Computed values

V8Al2YNa2CsSi14O46 in P1 | r2SCAN+U+rVV10 | shear modulus of elasticity: 18 GPa | modulus of elasticity in tension: 43 GPa
FeSi3 in Imma | r2SCAN meta-GGA | density ρ: 4.38 g/cm3 | energy above the lowest-energy combination of other phases: 82 meV per atom | cohesive energy (E_coh): 4.80 eV per atom | total density of states (TDOS) at E_F: 0.28 per eV per atom
NiZnLa2S6 in P2_1/c | r2SCAN+rVV10 | enthalpy of formation: -1.52 eV per atom
Ni2CoCa in R-3m | r2SCAN meta-GGA | max. atomic moment: 1.99 Bohr magnetons | spontaneous magnetization: 0.52 T | magnitude of the spin polarisation of the Fermi-level density of states: 67 % | energy change from FM to the most stable non-FM ordering: 23 meV per magnetic atom
TiCu2O4 in C2/c | r2SCAN meta-GGA | average volume per atom: 10.7 Å³/atom
Re2TaC2 in P-3m1 | r2SCAN meta-GGA | shear modulus of elasticity: 177 GPa | modulus of elasticity in tension: 457 GPa
TaCu2O4 in I4_1/amd | r2SCAN meta-GGA | calculated E_gap: 0.00 eV
(101)-oriented Bi3CoSr8N3 surface in P4/mmm | r2SCAN+rVV10 | surface energy per unit area: 0.86 J/m²
Ru2Cr2O11 in P-1 | r2SCAN+U+rVV10 | shear modulus of elasticity: 29 GPa | modulus of elasticity in tension: 69 GPa
GaInPb2Te5 in Cm | r2SCAN+rVV10 | average volume per atom: 34.5 Å³/atom
AlSc2BiTe5 in P3m1 | r2SCAN+rVV10 | density ρ: 5.65 g/cm3 | energy above the lowest-energy combination of other phases: 39 meV per atom | cohesive energy (E_coh): 3.97 eV per atom | total density of states (TDOS) at E_F: 0.08 per eV per atom
SnZr2MgO6 in P-1 | r2SCAN+rVV10 | enthalpy of formation: -3.11 eV per atom
TiIn6CdNa8S16 in P2/m | HSE06 hybrid DFT | average volume per atom: 20.8 Å³/atom
CrNa3F5 in Cm | r2SCAN+U | average volume per atom: 13.2 Å³/atom
CaRu2As2 in I4/mmm | r2SCAN meta-GGA | magnetic moment per atom: 0.00 μB/atom
WZn3O5 in Pmc2_1 | r2SCAN meta-GGA | density ρ: 7.60 g/cm3 | energy above the lowest-energy combination of other phases: 49 meV per atom | cohesive energy (E_coh): 4.71 eV per atom | total density of states (TDOS) at E_F: 0.06 per eV per atom
UPaLiO6 in P321 | r2SCAN meta-GGA | magnetic moment per atom: 0.00 μB/atom
NaCl-type LaAs | r2SCAN+rVV10 | energy of the decomposition reaction yielding solid As: 3.67 eV per As atom
calcite-type SrCO3 | r2SCAN+U | magnetic moment per atom: 0.00 μB/atom
SnY2BaSe6 in Pnnm | r2SCAN meta-GGA | magnetic moment per atom: 0.00 μB/atom
WPt2O5 in Pmma | r2SCAN meta-GGA | average volume per atom: 13.6 Å³/atom
Mg3Sr2S5 in P3 | r2SCAN meta-GGA | enthalpy of formation: -1.89 eV per atom
PbTi4SiC2 in P-6m2 | r2SCAN meta-GGA | shear modulus of elasticity: 102.4 GPa | modulus of elasticity in tension: 250 GPa
W2TiO6 in Fdd2 | r2SCAN+U | enthalpy of formation: -2.29 eV per atom
Al2RuGe in Cmcm, spin polarisation off | r2SCAN meta-GGA | enthalpy of formation: -0.37 eV per atom
ThVO4 in I41/a | HSE06 hybrid DFT | calculated minimum direct energy gap: 2.68 eV | density ρ: 7.45 g/cm3 | energy above the lowest-energy combination of other phases: 34 meV per atom
AlO4N in P6_1, start: r²SCAN | derived from DFT (r2SCAN) | r2SCAN mean-field band gap underlying one-shot GW: 3.90 eV
Al2Be3Cu16 in Fm-3m | r2SCAN meta-GGA | density ρ: 7.63 g/cm3 | energy above the lowest-energy combination of other phases: 58 meV per atom | cohesive energy (E_coh): 3.90 eV per atom | total density of states (TDOS) at E_F: 0.33 per eV per atom
Sc2Mg2Te5 in C2/m | r2SCAN+rVV10 | calculated E_gap: 0.73 eV
NbCoC in P4/mmm | r2SCAN meta-GGA (remark: the magnetic order is undecided) | magnetic moment per atom: 0.50 μB/atom
V2O5 in P4/nmm | r2SCAN+U+rVV10 | calculated E_gap: 1.27 eV [expt.: V2O5 (orthorhombic layered (Pmmn)): optical gap = 2.38 eV (optical reflectance)]
SiO2 in P2 | r2SCAN+rVV10 | magnetic moment per atom: 0.00 μB/atom